compound & symmetry & case & method & remark & result & experimental value \\
\hline
CaH2GeO4 & I-42d & at 6 GPa & PBEsol & - & cell volume per atom 9.7 Å^3/atom & - \\
ZrPbS & P4/nmm & (001)-plane biaxial strain: -4.5% & PBE & - & DOS at the Fermi level 0.407 states/eV per atom; half-trace of the in-plane stress tensor (compression negative) -11.02 GPa & - \\
Pb₃HfTi₂O₉ & Cmmm & - & PBEsol+U & - & calculated Eg 2.39 eV & - \\
LuS & F4̄3m & - & PBE+D3 & - & formation energy per atom -1.60 eV per atom & LuS (Fm-3m): formation enthalpy -416.6 kJ/mol (powder, 298 K, Knudsen effusion mass spectrometry with Gibbs-Duhem integration) \\
HfVN₂ & P6̄m2 & (0001)-plane biaxial strain: +2.4% & PET-OMat-S (machine-learned potential) & without LO-TO splitting & highest optical phonon frequency at Γ 660 cm^-1 & - \\
Mn₃Fe₃Ni₄ & P4/mmm & under uniaxial strain of +2.4% in the [110] direction & PET-OMat-S (machine-learned potential) & - & cell volume per atom 11.3 Å^3/atom & - \\
hcp Ag & P63/mmc & - & PBEsol & doubtful: it includes the strain energy of another functional's geometry & energy relative to fcc 3.99 meV atom⁻¹ & - \\
ordered Cd₀.₅Zn₀.₅O & P4/mmm & - & rev-vdW-DF2 & - & formation energy per atom -1.08 eV per atom & - \\